DFT results

CSi4 [I-4m2] / r²SCAN (remark: without LO-TO splitting) / highest-frequency Γ mode without LO–TO splitting 654 cm⁻¹
CaYB4 [P6/mmm] / GGA-PBEsol (remark: without LO-TO splitting) / highest-frequency Γ mode without LO–TO splitting 625 cm⁻¹
VTe2 [P63mc] / HSE06+D3(BJ) (remark: doubtful; without LO-TO splitting) / highest-frequency Γ mode without LO–TO splitting 268 cm⁻¹
AuMgRbS2 [No. 67] / PET-OMAD-S (machine-learned potential) (remark: without LO-TO splitting) / highest-frequency Γ mode without LO–TO splitting 369 cm⁻¹
AuNiPb2 [No. 164], (10-10)-plane biaxial strain: -3.6% / vdW-DF2 (remark: without LO-TO splitting) / highest-frequency Γ mode without LO–TO splitting 183 cm⁻¹
AgGaSe4Zn2 [No. 121], -2.4% strain applied along the [110] axis / PET-OMat-S+D3(BJ) (machine-learned potential) (remark: without LO-TO splitting) / highest-frequency Γ mode without LO–TO splitting 252 cm⁻¹
InP (indium phosphide) [No. 136] / GGA-PBEsol (remark: without LO-TO splitting) / highest-frequency Γ mode without LO–TO splitting 342 cm⁻¹ [measured: InP (zinc blende, F-43m): highest zone-centre phonon 305 cm⁻¹ (single crystal, 300 K, Raman scattering)]
Cu2NiTa [No. 99] / HISS (remark: without LO-TO splitting) / highest-frequency Γ mode without LO–TO splitting 247 cm⁻¹
ordered Si0.5Sn0.25Ge0.25 [No. 9], -1% strain applied along the [001] axis / HSE (remark: without LO-TO splitting) / highest-frequency Γ mode without LO–TO splitting 499 cm⁻¹
TaO [P4/nmm], on the lattice of VO / GGA-PBEsol (remark: without LO-TO splitting) / highest-frequency Γ mode without LO–TO splitting 663 cm⁻¹
BiCa2O6Sc [No. 146], shear strain of +1.12% between the [0001] and [11-20] directions / GGA-PBEsol (remark: without LO-TO splitting) / highest-frequency Γ mode without LO–TO splitting 653 cm⁻¹
BBr3 (boron tribromide) [No. 176], pressure: 1 GPa / vdW-DF-cx (remark: without LO-TO splitting) / highest-frequency Γ mode without LO–TO splitting 792 cm⁻¹
MgPbS2 [No. 166] / GGA-PBEsol (remark: without LO-TO splitting) / highest-frequency Γ mode without LO–TO splitting 260 cm⁻¹
CdHg2ZnTe4 [P-4m2] / r²SCAN (remark: without LO-TO splitting) / highest-frequency Γ mode without LO–TO splitting 172 cm⁻¹
AlInNi2Pt2Ti2 [No. 115] / GGA-PBEsol (remark: without LO-TO splitting) / highest-frequency Γ mode without LO–TO splitting 329 cm⁻¹
AgAuInPd [No. 119], (100)-plane biaxial strain: -1.2% / HSE (remark: without LO-TO splitting) / highest-frequency Γ mode without LO–TO splitting 163 cm⁻¹
Ge2O8SiSn [No. 65] / GGA-PBEsol (remark: without LO-TO splitting) / highest-frequency Γ mode without LO–TO splitting 833 cm⁻¹
MgCd2HgSSe3 [Pm] / HSE (remark: without LO-TO splitting) / highest-frequency Γ mode without LO–TO splitting 310 cm⁻¹
Ge3O2Se4 [No. 1], (010)-plane biaxial strain: +2.4% / GGA-PBEsol (remark: without LO-TO splitting) / highest-frequency Γ mode without LO–TO splitting 744 cm⁻¹
FH2K2Rb [No. 139], (001)-plane biaxial strain: +1.5% / r²SCAN (remark: without LO-TO splitting) / highest-frequency Γ mode without LO–TO splitting 771 cm⁻¹
TaCo2Al [Fm-3m], -2.25% biaxial strain in the (001) plane / SevenNet-0 (machine-learned potential) (remark: without LO-TO splitting) / highest-frequency Γ mode without LO–TO splitting 236 cm⁻¹
Cu2HgPt8Zn [No. 139] / GGA-PBEsol (remark: without LO-TO splitting) / highest-frequency Γ mode without LO–TO splitting 235 cm⁻¹
GaAs [P42/mnm], +2.4% biaxial strain in the (001) plane / GFN1-xTB (tight binding) (remark: without LO-TO splitting) / highest-frequency Γ mode without LO–TO splitting 219 cm⁻¹ [measured: unstrained GaAs (F-43m): highest zone-centre phonon 269.1 cm⁻¹ (polycrystal, 295 K, micro-Raman)]
Be3Se5Zn2 [No. 160] / GGA-PBEsol (remark: without LO-TO splitting) / highest-frequency Γ mode without LO–TO splitting 554 cm⁻¹